With r²SCAN, we obtain for As substituting for Se (next to 3 Cu and 1 Ge) in orthorhombic Cu2GeSe3 (Imm2) (1 in 15) a lattice parameter along the a axis of 3.946 Å, a b of 11.75 Å, a c-axis lattice parameter of 5.570 Å, a mean dopant–neighbour distance over the 4 closest atoms of 2.338 Å and a relative variation of the volume per atom of -0.235 %.
With r²SCAN, we obtain for TiNbCAs (P-3m1) a lattice parameter along the a axis of 3.281 Å and a c-axis lattice parameter of 11.87 Å.
Calculations on substitutional Ge on the N site (Ge_N) (site 2 of 2) in orthorhombic calcium silicon nitride (CaSiN2) (Pna2_1) (1-in-16 replacement) with r²SCAN yield a lattice parameter along the a axis of 5.648 Å, a b of 7.003 Å, a c-axis lattice parameter of 5.331 Å, a mean dopant–neighbour distance over the 2 closest atoms of 2.321 Å and a relative variation of the volume per atom of 6.354 %.
Calculations on monoclinic InGaAl3P5 (Cm) with r²SCAN yield a lattice parameter along the a axis of 6.796 Å, a b of 3.924 Å and a c-axis lattice parameter of 16.23 Å.
Calculations on substitutional In on the Ga site (In_Ga) (site 1 of 4) in monoclinic Ga2AlAsSb2 (Pm) (1-in-8 replacement) with r²SCAN yield a lattice parameter along the a axis of 7.384 Å, a b of 4.265 Å, a c-axis lattice parameter of 10.43 Å, a mean dopant–neighbour distance over the 4 closest atoms of 2.741 Å and a relative variation of the volume per atom of 1.796 %.
Calculations on orthorhombic MgCdZnTe3 (Imm2) with r²SCAN yield a lattice parameter along the a axis of 4.491 Å, a b of 4.500 Å and a c-axis lattice parameter of 19.27 Å.
With r²SCAN, we obtain for substitutional Cd on the In site (Cd_In) in hexagonal Y3Rh2AuIn3 (P-62m) (x_Cd = 11.1%) (remark: doubtful: the k-mesh, or the interpolation on it, may be too coarse) a lattice parameter along the a axis of 7.575 Å and a c-axis lattice parameter of 3.934 Å.
Calculations on Mg2SnZnO4 (Pm) with r²SCAN yield a lattice parameter along the a axis of 5.464 Å, a b of 3.332 Å, a c-axis lattice parameter of 5.922 Å and an angle between the a and c axes of the conventional cell of 93.87 deg.
Calculations on Pd3Zn2Al2 (R-3m) with r²SCAN yield a lattice parameter along the a axis of 4.234 Å, a c-axis lattice parameter of 20.57 Å, a mass per unit volume of 7.862 g/cm3, a mean nearest-neighbor separation of 2.541 Å and a min. internuclear distance of 2.499 Å.
Calculations on orthorhombic CaW2B6 (Immm) with r²SCAN yield a lattice parameter along the a axis of 3.092 Å, a b of 7.106 Å and a c-axis lattice parameter of 8.512 Å.
With PBEsol, we obtain for substitutional Pt on the Ir site (Pt_Ir) in tetragonal Mg3TaIr4 (P4/mmm) (1-in-16 replacement) a lattice parameter along the a axis of 4.376 Å, a c-axis lattice parameter of 6.232 Å, a mean dopant–neighbour distance over the 8 closest atoms of 2.703 Å and a relative variation of the volume per atom of 0.277 %.
Calculations on substitutional Al on the Sn site (Al_Sn) (site 6 of 8) in trigonal Au5Cu3Sn8 (P3m1) (1-in-24 replacement) with r²SCAN yield a lattice parameter along the a axis of 4.264 Å, a c-axis lattice parameter of 21.43 Å, a mean dopant–neighbour distance over the 6 closest atoms of 2.687 Å and a relative variation of the volume per atom of -0.861 %.
Calculations on monoclinic Sc2Ga3AlN6 (P2/m) with r²SCAN yield a lattice parameter along the a axis of 4.343 Å, a b of 4.332 Å and a c-axis lattice parameter of 6.767 Å.
With r²SCAN, we obtain for substitutional F on the O site (F_O) (next to 1 Cr) in orthorhombic In2CrTeO8 (Cmmm) (1-in-16 replacement) a lattice parameter along the a axis of 6.640 Å, a b of 6.835 Å, a c-axis lattice parameter of 6.257 Å, an average distance from the dopant atom to the nearest neighboring atom of 2.013 Å and a relative variation of the volume per atom of 0.905 %.
Calculations on trigonal InGa4BP6 (P3m1) with r²SCAN yield a lattice parameter along the a axis of 3.809 Å and a c-axis lattice parameter of 18.82 Å.
With r²SCAN, we obtain for substitutional Nb on the Mo site (Nb_Mo) (site 2 of 2) in α-nickel molybdate (C2/m) (x_Nb = 12.5%) a lattice parameter along the a axis of 9.548 Å, a b of 8.680 Å, a c-axis lattice parameter of 7.668 Å, a mean dopant–neighbour distance over the 4 closest atoms of 1.890 Å and a relative variation of the volume per atom of -0.363 %.
Calculations on triclinic CdZnSeTe (P1) with r²SCAN yield a lattice parameter along the a axis of 4.310 Å, a b of 8.296 Å and a c-axis lattice parameter of 13.50 Å.
With PBEsol, we obtain for orthorhombic LaMn2SiN (Cmcm) (remark: not the ground state) a lattice parameter along the a axis of 3.801 Å, a b of 10.64 Å and a c-axis lattice parameter of 6.950 Å.
Calculations on μ-Ta6Co7 with r²SCAN yield a lattice parameter along the a axis of 4.825 Å and a c-axis lattice parameter of 25.94 Å.
Calculations on tetragonal CaCu2Al2 (I4/mmm) with r²SCAN yield a lattice parameter along the a axis of 4.175 Å, a c-axis lattice parameter of 20.43 Å, a mass per unit volume of 4.125 g/cm3, a mean nearest-neighbor separation of 2.610 Å and a min. internuclear distance of 2.442 Å.
Calculations on Hf2ZrNbN4 (P-6m2) with r²SCAN yield a lattice parameter along the a axis of 3.103 Å and a c-axis lattice parameter of 11.00 Å.
Calculations on rhombohedral Cr2Ti2WC5 (R-3m) with r²SCAN yield a lattice parameter along the a axis of 3.025 Å and a c-axis lattice parameter of 36.52 Å.
Experiment gives K2SrCr2O8 (R-3m) a = 5.678, c = 21.027 Å (298 K, powder X-ray diffraction). Calculations on rhombohedral K2SrCr2O8 (R-3m) with r²SCAN yield a lattice parameter along the a axis of 5.641 Å and a c-axis lattice parameter of 21.06 Å.
Calculations on substitutional N on the S site (N_S) (next to 3 Ta) in trigonal TaSn2S2Se4 (P3m1) (1-in-8 replacement) with r²SCAN+D3(BJ) yield a lattice parameter along the a axis of 3.662 Å, a c-axis lattice parameter of 18.40 Å, a mean dopant–neighbour distance over the 3 closest atoms of 2.034 Å and a relative variation of the volume per atom of -0.349 %.